Q: What does PBEsol give for InSc3N4 (space group R-3m) ((0001)-plane biaxial strain: -3%, cell clamped out of plane)?
A: The electron effective mass is 0.38 m_0.

Q: What does PET-OMat-S (machine-learned potential) give for Ru3Mn3Ge2 (space group Amm2)?
A: The bulk modulus K is 149 GPa.

Q: What does PBE give for AgAuNi2 (space group Pmm2) (remark: doubtful: it includes the strain energy of another functional's geometry)?
A: The formation energy from the elements is 0.26 eV atom⁻¹.

Measurements on unstrained Co3La2 (Cmce) find a volume of 19.59 Å³/atom (diffraction).
Q: What does PBE give for Co3La2 (space group Cmce) (biaxial ε_∥ = -1%, (001) plane)?
A: The cell volume per atom is 19.1 Å^3/atom.

Experiment gives Al4Co (phase not stated) a formation enthalpy of -38.5 kcal/mol (298 K).
Task: estimate the MACE-MPA-0 (machine-learned potential) result for Al4Co (space group I4/m).
Answer: formation energy from the elements -0.18 eV atom⁻¹

Q: What does WC give for ZnHgS2 (space group P63mc) (+1.6% [11-20] uniaxial strain)?
A: The calculated direct band gap is 0.462 eV.

Experimentally, unstrained TaNO (P21/c) has a band gap of 2.29 eV.
Task: estimate the GLLB-SC result for beta-TaNO (-3.6% [001] uniaxial strain).
Answer: calculated band gap 3.30 eV

Experiment gives WO3 (P21/c) a bulk modulus of 27 GPa.
Q: What does MACE-MPA-0 (machine-learned potential) give for WO3 (space group P4/nmm)?
A: The bulk modulus K is 174 GPa.